First-principles data

compound & space group & functional & result & experimental value \\
\hline
PbAu$_{2}$S$_{4}$ & No. 88 & r²SCAN & average atomic basin volume of lead from Bader analysis 23.3 Å³; average atomic basin volume of gold from Bader analysis 20.4 Å³; average atomic basin volume of sulfur from Bader analysis 23.1 Å³ & - \\
Sr2YRuO6 & P21/c & HSE & theoretical minimum direct band gap 2.56 eV & - \\
Rb$_{2}$Pu$_{3}$O$_{8}$(TeO$_{3}$)$_{2}$ & No. 2 & r2SCAN+U & energy above hull (E$_{hull}$) 69 meV atom⁻¹; calculated density 6.11 g/cm^3 & - \\
TiNi$_{2}$Cu & No. 59 & r²SCAN & average atomic basin volume of titanium from Bader analysis 9.2 Å³; average atomic basin volume of nickel from Bader analysis 12.9 Å³; average atomic basin volume of copper from Bader analysis 12.2 Å³ & - \\
SrUNbO$_{6}$ & No. 163 & r2SCAN+U & magnitude of the spin contribution to the uranium magnetic moment in the presence of SOC 0.83 μB; total spin magnetization with SOC 0.93 μB per formula unit & - \\
C10H28Co2N2O18 & P-1 & r2SCAN+U+rVV10 & average volume per atom 8 Å³/atom & - \\
LaCo$_{2}$Ni$_{3}$ & No. 51 & r²SCAN & logarithmic volume derivative of the magnetic moment 0.70; bulk modulus B 120 GPa & - \\
Ca$_{2}$Rh$_{3}$Ir$_{2}$B$_{4}$ & No. 69 & r²SCAN & g(E$_{F}$) 0.33 per eV per atom & - \\
PuTeBr & No. 63 & r2SCAN+rVV10 shifted to the HSE06 gap & theoretical energy difference ΔE (absorption onset minus band gap) 0.40 eV; lowest photon energy with direct absorption coefficient α$_{dir}$ ≥ 10 μm⁻¹ 2.73 eV; absorption coefficient at 589 nm from direct transitions 0.00 per μm; maximum theoretical PV efficiency for a 0.5-micrometer-thick absorber (direct absorption only) 11.7 % & - \\
CuAm$_{2}$(SO$_{4}$)$_{2}$(TeO$_{3}$)$_{2}$ & No. 2 & r2SCAN+U & average atomic basin volume of copper from Bader analysis 9.0 Å³; average atomic basin volume of americium from Bader analysis 17.5 Å³; average atomic basin volume of tellurium from Bader analysis 18.3 Å³; average atomic basin volume of sulfur from Bader analysis 3.6 Å³; average atomic basin volume of oxygen from Bader analysis 14.9 Å³ & - \\
La3RhSn & Amm2 & r²SCAN & N_5d(E$_{F}$) of La in states/(eV·La atom) 0.60; N_4f(E$_{F}$) of La in states/(eV·La atom) 0.060; N_4d(E$_{F}$) of Rh in states/(eV·Rh atom) 0.15; N_5s(E$_{F}$) of Sn in states/(eV·Sn atom) 0.011; N_5p(E$_{F}$) of Sn in states/(eV·Sn atom) 0.18 & - \\
Na$_{2}$Sm$_{2}$Ti$_{3}$O$_{10}$ & No. 139 & r2SCAN shifted to the HSE06 gap & long-wavelength refractive index 2.09; electronic dielectric constant 4.35; refractive index at 589 nm 2.14; Δn(λ → ∞) 0.039; Δn(589 nm) 0.036; Abbe's number 28 & - \\
Ba$_{2}$RhPt$_{3}$In$_{4}$ & No. 115 & r²SCAN & saturation magnetisation μ_0M_s 0.013 T; DOS spin polarization at E$_{F}$ 12 % & - \\
Ca$_{2}$NiRhO$_{6}$ & No. 12 & r2SCAN+U & average volume per atom 11 Å³/atom & - \\
MoO(PO$_{4}$) & No. 62 & r2SCAN+U & average volume per atom 13 Å³/atom & MoO(PO4) (Cc): volume 12.23 Å³/atom (300 K, diffraction) \\
Cr$_{2}$TiSe$_{4}$ & No. 8 & r²SCAN & free-carrier plasma frequency 0.81 eV; RMS Fermi velocity 1.71 ×10⁵ m/s; product of resistivity and mean free path 151 ×10⁻¹⁶ Ω m²; minimum unscreened plasma frequency 0.71 eV; largest principal plasma frequency 0.95 eV; ρλ along the most favorable axis 138 ×10⁻¹⁶ Ω m² & - \\
ThRhAl & No. 189 & r²SCAN & bulk modulus B 124 GPa & - \\
NbVSi4 & P2 & r²SCAN & average atomic basin volume of niobium from Bader analysis 13.3 Å³; average atomic basin volume of vanadium from Bader analysis 10.1 Å³; average atomic basin volume of silicon from Bader analysis 14.6 Å³ & - \\
Hf$_{6}$FeGe$_{2}$ & No. 189 & r²SCAN & Ge 4p orbital occupancy per atom 3.1; mean energy of the filled germanium 4p states measured from the Fermi level -2.95 eV & - \\
Zr$_{5}$FeRu$_{4}$ & No. 123 & r²SCAN & bulk modulus B 179 GPa & - \\
BaGaSn$_{2}$ & No. 11 & r²SCAN & N_5d(E$_{F}$) of Ba in states/(eV·Ba atom) 0.19; N_4s(E$_{F}$) of Ga in states/(eV·Ga atom) 0.055; N_4p(E$_{F}$) of Ga in states/(eV·Ga atom) 0.20; N_5s(E$_{F}$) of Sn in states/(eV·Sn atom) 0.045; N_5p(E$_{F}$) of Sn in states/(eV·Sn atom) 0.20 & - \\
Rb4AcU3Te8 & R-3m & r2SCAN+rVV10 & magnitude of the spin contribution to the uranium magnetic moment in the presence of SOC 2.68 μB; total spin magnetization with SOC 8.68 μB per formula unit & - \\
Sr2Ca(BO3)2 & R-3m & r2SCAN shifted to the HSE06 gap & ordinary-ray index of refraction at a wavelength of 589 nm 1.75; index of refraction along c at a wavelength of 589 nm 1.69 & - \\
La$_{3}$OsCl$_{3}$ & No. 11 & r2SCAN+rVV10 & average atomic basin volume of lanthanum from Bader analysis 24.0 Å³; average atomic basin volume of osmium from Bader analysis 33.5 Å³; average atomic basin volume of chlorine from Bader analysis 33.7 Å³ & - \\